Simulation summary

| Formula | Space group | System | observed | Method | Remark | Result |
|---|---|---|---|---|---|---|
| Ra2LaSbO6 | R-3 | - | - | PBEsol | - | Hill shear modulus 21.72 GPa; Young's modulus (Voigt–Reuss–Hill average) 61.63 GPa; elastic constant C11 155.6 GPa; elastic constant C12 133.5 GPa; elastic constant C13 93.67 GPa |
| RbRhSe2 | R3m | - | - | PBEsol | - | formation energy from the elements -0.71 eV atom⁻¹ |
| MgZn2WO6 | R3 | - | - | AM05 | doubtful: it includes the strain energy of another functional's geometry | formation energy from the elements -2.01 eV atom⁻¹ |
| Ca4TaNbN6 | C2 | - | - | PBEsol | - | B_0 126 GPa |
| W4Cu | I4/m | - | - | HSE06 | - | calculated band gap 0.00 eV |
| InAl5Sb6 | R3 | - | - | PBEsol | - | Debye temperature from elastic constants 259.6 K |
| WGe2 | I4/mmm | +1.5% uniaxial strain along [100] | - | BEEF-vdW | - | frequency of the lowest Γ-point optical mode (negative values denote imaginary frequencies) 160.3 1/cm |
| Rb2Li2ThO4 | C2/m | under biaxial strain of +1.5% in the (010) plane | - | PBEsol | - | E_strained − E_unstrained 2.673 meV per atom; avg. in-plane stress (+ = tension) 1.743 GPa |
| Ti2Rh | I4/mmm | -3% [001] uniaxial strain | - | r²SCAN | - | average lateral strain 0.877 % |
| Ge2O3 | R-3 | - | - | mBEEF | doubtful: it includes the strain energy of another functional's geometry | formation energy from the elements -1.61 eV atom⁻¹ |
| PbB2Se3S | C2 | - | - | PBEsol | - | m_e* 0.34 mₑ |
| RbLiCl2 | P4/nmm | - | - | LDA | - | volume 23.6 Å³ per atom |
| CaCd2Ga2N4 | Cm | - | - | r²SCAN | - | formation energy from the elements -0.26 eV atom⁻¹ |
| SO3 | P21/c | - | volume 13.78 Å³/atom (diffraction) | rVV10 | - | volume 13.2 Å³ per atom |
| MoNi2Al3 | P4/mmm | - | - | PBEsol | - | formation energy from the elements -0.47 eV atom⁻¹ |
| TaRh | Pnma | - | - | PBEsol | - | room-temperature resistivity 51.2 uOhm cm |
| Y2SiSe | I41/amd | - | - | LDA | - | density of states N(E) averaged over approximately E_F ± 0.2 eV 0.228 states/eV per atom |
| Al3BP4 | R3m | - | - | evGW0@r2SCAN | - | calculated band gap 2.08 eV |
| ZrSiO4 | I41/amd | - | volume 10.99 Å³/atom (diffraction) | WC | - | volume 11.0 Å³ per atom |
| Ga4TeSeS2 | Cm | under biaxial strain of -1% in the (100) plane | - | PET-OMAD-S+D3(BJ) (machine-learned potential) | - | E_strained − E_unstrained 1.602 meV per atom; avg. in-plane stress (+ = tension) -1.138 GPa |
| Pd2Ni4Zn5Cd | I4/mmm | - | - | PBEsol | - | formation energy from the elements -0.29 eV atom⁻¹ |
| CrC2 | P6/mmm | - | - | SCAN | not the ground state | formation energy from the elements 0.84 eV atom⁻¹ |
| Eu2HfZrP4 | P2/m | - | - | HSE06 | not the ground state | formation energy from the elements -1.43 eV atom⁻¹ |
| MgAu2Al | Fm-3m | - | - | PBEsol | - | formation energy from the elements -0.50 eV atom⁻¹ |